First-principles data

ordered Ge1.5Si1.5N4 (space group Cc, no. 9) was studied in HSE06, where its calculated maximum bandgap in the neighbourhood of the Fermi energy equals 4.643 eV and its calculated energy separation between the highest filled and lowest empty states equals 4.643 eV.
ordered GaP0.2As0.8 (space group Cm, no. 8) was studied in PBEsol, where its calculated maximum bandgap in the neighbourhood of the Fermi energy equals 0.620 eV and its calculated energy separation between the highest filled and lowest empty states equals 0.620 eV. Experimentally, GaP0.2As0.8 (alloy, F-43m) has a band gap of 1.65 eV (300 K, direct, electroreflectance).
Within PBE0, YCuZnP2 (space group P3m1, no. 156) is found to have a calculated maximum bandgap in the neighbourhood of the Fermi energy of 1.118 eV and a calculated energy separation between the highest filled and lowest empty states of 1.118 eV.
Within HSE06@PBE, Mg2Zn4Se3Te3 (space group P3m1, no. 156) is found to have a calculated maximum bandgap in the neighbourhood of the Fermi energy of 1.527 eV and a calculated energy separation between the highest filled and lowest empty states of 1.527 eV.
The point defect Nb_W in 2H-WSSe (1 in 8) was studied in PBE+D3(BJ), where its calculated maximum bandgap in the neighbourhood of the Fermi energy equals 0.677 eV and its calculated energy separation between the highest filled and lowest empty states equals 0.000 eV. When WSSe (P3m1) is measured, the optical gap is 1.9 eV (film, 1 layer, 0 K, photoluminescence).
Within PBE, barium monoferrite (BaFe2S4) is found to have a calculated maximum bandgap in the neighbourhood of the Fermi energy of 0.517 eV and a calculated energy separation between the highest filled and lowest empty states of 0.517 eV.
The point defect V_Te^{0} (site 4 of 4) in BiSb3Se2Te4 (space group Cm, no. 8) (30-atom cell) was studied in PBE0@PBE, where its calculated maximum bandgap in the neighbourhood of the Fermi energy equals 0.882 eV and its calculated energy separation between the highest filled and lowest empty states equals 0.882 eV.
The point defect Ti_Hf^{0} in ordered Hf0.5Ti0.5O2 (space group Pmc2_1, no. 26) (24-atom cell) was studied in MS2, where its calculated maximum bandgap in the neighbourhood of the Fermi energy equals 3.103 eV and its calculated energy separation between the highest filled and lowest empty states equals 3.103 eV. As measured, Hf0.5Ti0.5O2 (orthorhombic, Pbcn) has an optical gap of 3.42 eV (film, as deposited, indirect allowed transition, XPS Hf:Ti 0.48:0.52, optical absorption).
O substituting for N (site 2 of 2) in beta-Si3N4 (space group P63/m) (6.25% O) was studied in revPBE, where its calculated maximum bandgap in the neighbourhood of the Fermi energy equals 3.889 eV and its calculated energy separation between the highest filled and lowest empty states equals 0.000 eV. When undoped Si3N4 (amorphous) is measured, the band gap is 5.0 eV (approximate value).
HfGeO4 (space group Pmn2_1, no. 31) was studied in B3LYP, where its calculated maximum bandgap in the neighbourhood of the Fermi energy equals 4.124 eV and its calculated energy separation between the highest filled and lowest empty states equals 4.124 eV.
The point defect V_Zn^{0} (site 2 of 2) in MgZn2Te3 (space group P-4m2, no. 115) (24-atom cell) was studied in LDA, where its calculated maximum bandgap in the neighbourhood of the Fermi energy equals 1.401 eV and its calculated energy separation between the highest filled and lowest empty states equals 0.000 eV.
ordered Sn0.2Si0.8C (space group P3m1, no. 156) was studied in PBEsol, where its calculated maximum bandgap in the neighbourhood of the Fermi energy equals 0.514 eV and its calculated energy separation between the highest filled and lowest empty states equals 0.514 eV.